Q: What does rev-vdW-DF2 give for WMo3O12 in Pm (+3% biaxial strain in the (001) plane)?
A: The lattice constant a is 3.985 Å, the lattice constant b is 3.833 Å, the lattice constant c is 13.57 Å, the density is 5.315 g/cm³, the mean distance to the nearest neighbour is 1.786 Å and the shortest distance from Mo to its first shell of neighbours is 1.682 Å.

Q: What does PBEsol give for a nanosheet of molybdenum diselenide?
A: The lattice constant a is 3.265 Å, the mean distance to the nearest neighbour is 2.516 Å and the height between the outermost atoms is 3.332 Å.

In the lab, unstrained Pt3In (Cu3Au type, Pm-3m) shows a = 3.99 Å. In the lab, unstrained Pt3In (yixunite, Pm-3m) shows a density of 18.33 g/cm³.
Task: estimate the PBEsol result for Cu3Au-type Pt3In (-1.6% biaxial strain in the (111) plane).
Answer: lattice constant a 3.970 Å, density 18.59 g/cm³, mean distance to the nearest neighbour 2.778 Å, shortest distance from In to its first shell of neighbours 2.778 Å, longest distance from In to its first shell of neighbours 2.836 Å and strain normal to the (111) plane 1.494 %

Task: estimate the PBEsol result for RuCoSi4 in R-3m (at 6 GPa).
Answer: lattice constant a 3.703 Å, lattice constant c 20.02 Å, density 5.706 g/cm³, mean distance to the nearest neighbour 2.279 Å, shortest distance from Si to its first shell of neighbours 2.229 Å and longest distance from Si to its first shell of neighbours 2.699 Å

Q: What does PBE+D3(BJ) give for WReSe4 in P21/m (at 2 GPa)?
A: The lattice constant a is 5.863 Å, the lattice constant b is 3.259 Å, the lattice constant c is 12.31 Å, the density is 9.745 g/cm³, the mean distance to the nearest neighbour is 2.515 Å and the shortest distance from W to its first shell of neighbours is 2.514 Å.

Q: What does PBE+U give for BaEu2Zr2S7 in I4/mmm?
A: The lattice constant a is 5.003 Å and the lattice constant c is 24.81 Å.

Task: estimate the PBE result for InAgSi2O6 in I-42m.
Answer: lattice constant a 5.104 Å, lattice constant c 7.318 Å, density 6.530 g/cm³, mean distance to the nearest neighbour 1.934 Å, shortest distance from Si to its first shell of neighbours 1.830 Å and longest distance from Si to its first shell of neighbours 1.854 Å

Task: estimate the PBEsol result for AlSc2Ga3N6 in P3m1 (+2% uniaxial strain along [0001]).
Answer: lattice constant a 3.036 Å, lattice constant c 14.99 Å, density 5.689 g/cm³, mean distance to the nearest neighbour 2.133 Å, shortest distance from Ga to its first shell of neighbours 2.126 Å and longest distance from Ga to its first shell of neighbours 2.163 Å

Task: estimate the PBE+U result for K2VF6 in Cmcm.
Answer: lattice constant a 5.859 Å, lattice constant b 13.71 Å and lattice constant c 6.960 Å

Q: What does PBE give for WMoCu3Al3 in Pmm2 (+1.6% uniaxial strain along [100])?
A: The lattice constant a is 3.759 Å, the lattice constant b is 3.663 Å, the lattice constant c is 8.211 Å, the density is 8.099 g/cm³, the mean distance to the nearest neighbour is 2.624 Å and the shortest distance from Al to its first shell of neighbours is 2.624 Å.

Task: estimate the PBEsol result for SnSiGe2 in P63mc (-0.8% biaxial strain in the (0001) plane).
Answer: lattice constant a 4.090 Å, lattice constant c 13.60 Å, density 4.924 g/cm³, mean distance to the nearest neighbour 2.471 Å, shortest distance from Ge to its first shell of neighbours 2.423 Å and longest distance from Ge to its first shell of neighbours 2.632 Å

Q: What does PBEsol give for CuGaW2O8 in P2 (-3% biaxial strain in the (001) plane)?
A: The lattice constant a is 4.461 Å, the lattice constant b is 5.466 Å, the lattice constant c is 5.053 Å, the density is 8.479 g/cm³, the mean distance to the nearest neighbour is 1.870 Å and the shortest distance from W to its first shell of neighbours is 1.803 Å.

Measurements on OsSe2 (Pa-3) find a = 5.946 Å (experimental value quoted from Stassen and Heyding 1968).
Q: What does PBEsol give for OsSe2 in Pa-3?
A: The lattice constant a is 5.943 Å, the density is 11.02 g/cm³ and the mean distance to the nearest neighbour is 2.469 Å.

Task: estimate the r2SCAN result for MgZn2Te3 in Imm2 (+2% biaxial strain in the (001) plane).
Answer: lattice constant a 4.481 Å, lattice constant b 13.49 Å, lattice constant c 6.105 Å, density 4.841 g/cm³, mean distance to the nearest neighbour 2.683 Å and shortest distance from Mg to its first shell of neighbours 2.783 Å

Task: estimate the PBEsol result for ZrTiCu2 in Amm2 (-0.8% biaxial strain in the (100) plane).
Answer: lattice constant a 4.068 Å, lattice constant b 2.998 Å, lattice constant c 10.13 Å, density 7.157 g/cm³, mean distance to the nearest neighbour 2.577 Å and shortest distance from Zr to its first shell of neighbours 2.693 Å

Task: estimate the PBEsol result for ScTaInC in P-6m2.
Answer: lattice constant a 3.200 Å, lattice constant c 14.69 Å, density 8.990 g/cm³ and mean distance to the nearest neighbour 2.416 Å